| crystal | space group | system | functional | result | lab value |
|---|---|---|---|---|---|
| GaN | - | under biaxial strain of +3% in the (112̄0) plane, other dimensions fixed | GFN1-xTB (tight binding) | wavenumber of the lowest-lying optical phonon at the Brillouin zone centre (negative if imaginary) 98.45 cm^-1 | - |
| Ba₂YNbO₆ | P4/mmm, No. 123 | - | SevenNet-l3i5 (machine-learned potential) | cell volume per atom 15.8 Å³ per atom | Ba2YNbO6 (Fm-3m): volume 14.99 Å³/atom (diffraction) |
| PaN | P6₃mc, No. 186 | - | revTPSS | cell volume per atom 18.1 Å³ per atom | - |
| SnPbSi | Cm, No. 8 | - | revTPSS | D(E) averaged from about 0.2 eV below to about 0.2 eV above EF 0.121 states/eV per atom | - |
| HgMg₃S₃Se | P3m1, No. 156 | - | DFT (PBE) | computed direct gap Eg,dir 0.806 eV | - |
| WTaAg₂ | Imm2, No. 44 | at p = 3 GPa | EAM (force field) | cell volume per atom 17.1 Å³ per atom | - |
| InCu₃O₂ | R3̄m, No. 166 | under biaxial strain of +3.6% in the (0001) plane, other dimensions fixed | DFT (PBEsol) | E_strained − E_unstrained 13.08 meV per atom; mean in-plane normal stress in the tension-positive convention 3.606 GPa | - |
| HfZr | P6̄m2, No. 187 | - | DFT (PBEsol) | lattice parameter a 3.168 Å; unit-cell edge length c 5.064 Å; D_calc 10.18 g cm⁻³; ⟨dNN⟩ 3.123 Å; distance from zirconium to the closest atom in its first coordination shell 3.123 Å; maximum distance from Zr to its first-shell neighbors 3.168 Å | - |